DFT results

PET-OMAD-S (machine-learned potential) predicts that WVSiGe$_{3}$ [#8] has an atomic volume of 14.2 Å3/atom.

HSE06 hybrid DFT predicts that Ba$_{3}$HfZr$_{2}$O$_{9}$ [#164] has a calculated direct band gap of 5.084 eV.

DFT-LDA predicts that tetragonal AIS has a calculated direct band gap of 0.182 eV. In experiments on AgInS2 (I-42d), the band gap is 1.91 eV (chalcopyrite, 300 K, direct, unpolarised light, photoconductivity).

GGA-PBEsol gives Sc$_{2}$Zr$_{2}$O$_{7}$ [#227] (remark: without LO-TO splitting) a highest-frequency Γ mode without LO–TO splitting of 787 1/cm.

GGA-PBEsol gives AsTeS [#12] a lowest optical phonon frequency at Γ (imaginary shown as negative) of -29.93 1/cm.

HSE06 hybrid DFT predicts that cadmium metastannate [#11] (-2.25% [010] uniaxial strain) has a calculated energy band gap of 2.43 eV. In the lab, unstrained CdSnO3 (Pnma) shows an optical gap of 3.0 eV (at an unstated temperature).

r2SCAN meta-GGA predicts that AlGe [#36] has a DOS near E$_{F}$ (about ±0.2 eV) of 0.146 states/eV per atom, a free-carrier plasma energy averaged over all directions of 5.398 eV, a ρ$_{0λ}$ averaged over transport directions of 25.31 10⁻¹⁶ Ω m² and a mean carrier speed at the Fermi energy of 10.97 10⁵ m/s.

HSE06 hybrid DFT predicts that TiNb2N3 [P63/mmc] (remark: doubtful: it includes the strain energy of another functional's geometry) has a heat of formation of -1.42 eV per atom.

optPBE-vdW gives BaCdO$_{2}$ [#152] an atomic volume of 20.3 Å3/atom. In experiments on BaCdO2 (Pnma), the volume is 16.86 Å³/atom (diffraction).

r2SCAN meta-GGA gives In2AlN3 [Pm] a heat of formation of -0.53 eV per atom.

OFR2 predicts that rock-salt hafnium mononitride [#225] (+2.4% uniaxial deformation along [111], cell otherwise fixed) has a calculated energy band gap of 0.00 eV. Experiment gives unstrained HfN (Fm-3m) a band gap of 0 eV (a metal, no gap).

DD-r2SCANH predicts that CaN$_{2}$Cl$_{2}$ [#12] (under biaxial strain of +2.4% in the (001) plane, other dimensions fixed) has a calculated energy band gap of 10.00 eV.